First-principles data

PBEsol gives Ge2SnPbC2 (space group Imm2) (1 + 1 superlattice) (remark: doubtful: the cells may differ in a second way, such as a distortion that only some of them made, so their differences needn't come from the stated change) a density of 6.834 g/cc, a mean nearest-neighbour distance of 2.084 Å, a unit-cell edge length a of 3.294 Å, a cell length b of 3.471 Å, a cell length c of 21.05 Å and an average distance d_avg from Sn to the 2 nearest atoms of 2.124 Å.

r²SCAN gives AgPtCu2 (space group P2/c) (4 + 4 superlattice) a density of 12.67 g/cc, a mean nearest-neighbour distance of 2.651 Å, a unit-cell edge length a of 4.543 Å, a cell length b of 11.11 Å, a cell length c of 4.742 Å and a conventional unit cell angle β of 109.6 degrees.

PET-OMAD-S (machine-learned potential) gives MgYCuAsP (space group No. 156) (superlattice with 1/1 periodicity) a Voigt–Reuss–Hill shear modulus of 44.75 GPa, a VRH Young's modulus of 113.9 GPa, an elastic stiffness coefficient c11 of 151.0 GPa, an elastic stiffness coefficient c12 of 53.06 GPa, an elastic stiffness coefficient c13 of 52.33 GPa and an elastic stiffness coefficient c33 of 135.7 GPa.

r²SCAN gives TiO (space group P-62m) a cell volume per atom of 10.3 Å^3/atom. Measurements on TiO (Fm-3m) find a volume of 9.89 Å³/atom (diffraction).

PBEsol predicts that TaVIr2 (space group No. 123) (superlattice with 4/4 periodicity) has a formation energy from the elements of -0.51 eV atom⁻¹.

r²SCAN gives Cs2BiSbS4 (space group No. 160) (superlattice with 1/1 periodicity) a cell volume per atom of 30.1 Å^3/atom.

PBEsol predicts that LaPrFe2Ge6 (space group No. 31) (superlattice with 2/2 periodicity) has a magnetic moment of 0.18 μB per atom.

HSE06 gives BeHgSi2As4 (space group No. 82) a unit-cell edge length a of 5.579 Å, a cell length c of 10.93 Å, a density of 5.519 g/cc, a mean nearest-neighbour distance of 2.351 Å and an average distance d_avg from Si to the 4 nearest atoms of 2.369 Å.

r²SCAN predicts that Ag2Au2SnGeO4 (space group P-1) (2 + 2 superlattice) has a cell volume per atom of 16.6 Å^3/atom.

PET-OMat-S (machine-learned potential) predicts that Zn4TeSSe2 (space group P2221) (2 + 2 superlattice) has a bulk modulus K of 54 GPa.

PBEsol predicts that MoWN2 (space group No. 187) (superlattice with 1/1 periodicity) has a near-Fermi-level density of states (DOS, window half-width ≈ 0.4 eV) of 0.534 states/eV per atom.

r²SCAN gives MgCdTe2 (space group No. 123) a cell volume per atom of 27.4 Å^3/atom.